First-principles data

Mn3Pt [Pm-3n]
functional: DFT (PBEsol)
remark: not the ground state
DOS near EF (about ±0.2 eV): 1.432 states/eV per atom
spin polarisation of the electronic states near the Fermi level: 14.06 %
largest atomic spin magnetic moment: 0.453 μ_B
expt.: Mn3Pt (cubic, Pm-3m): ordered moment = 3 μB (for Mn, 77 K)

AlIr [#198]
functional: DFT (r2SCAN)
ΔHf: -0.89 eV/atom
expt.: AlIr (Pm-3m): formation enthalpy = -185 kJ/mol (give or take 0.018, by direct synthesis calorimetry)

VCs2F2I4 [#139]
functional: DFT (PBEsol)
volume per atom: 38.4 Å³ per atom

BeCN2 [I-42d]
functional: GW (G₀W₀@r2SCAN)
calculated lowest direct bandgap: 7.109 eV

A-type yttrium oxide, under uniaxial strain of -3% in the [11-20] direction
functional: B3PW91
calculated E_gap: 6.10 eV
expt.: unstrained Y2O3 (cubic, Ia-3): band gap = 5.6 eV

Co4Ag [#87], (001)-plane biaxial strain: +3%
functional: DFT (PBEsol)
DOS near EF (about ±0.2 eV): 1.011 states/eV per atom
spin polarisation of the electronic states near the Fermi level: -69.73 %
largest atomic spin magnetic moment: 1.659 μ_B
E_MAE (easy axis > 0): 0.015 meV atom⁻¹
volumetric magnetocrystalline anisotropy Kmc (positive for easy axis, negative for easy plane): 0.199 MJ/m³
orbital moment m_orb of the most strongly magnetic element: 0.083 μ_B

BNH5Br [Cmc21]
functional: r2SCAN+rVV10
remark: doubtful
CBM effective mass: 1.06 m_e

AlCu9NiCo [#156]
functional: hybrid DFT (HSE06)
DOS near EF (about ±0.4 eV): 0.257 states/eV per atom
spin polarisation of the electronic states near the Fermi level: -0.71 %
largest atomic spin magnetic moment: 1.989 μ_B